Benchmark for SrCrF6 (R-3m)

Volume. Calculations give 11.48 Å³/atom with DFT-LDA, 12.91 Å³/atom with mBEEF, 12.2 Å³/atom with WC, 16.33 Å³/atom with SOGGA11, 13.25 Å³/atom with vdW-DF2, 13.65 Å³/atom with MACE-MPA-0 (machine-learned potential), 12.45 Å³/atom with r²SCAN and 12.39 Å³/atom with GGA-PBEsol. In the lab it is 12.52 Å³/atom (diffraction).

Lattice constant a. Calculations give 7.1 Å with GGA-PBEsol and 7.103 Å with r²SCAN. In the lab it is 7.109 Å (diffraction).

Lattice constant c. Calculations give 6.843 Å with r²SCAN and 6.799 Å with GGA-PBEsol. Measurements give 6.863 Å (diffraction).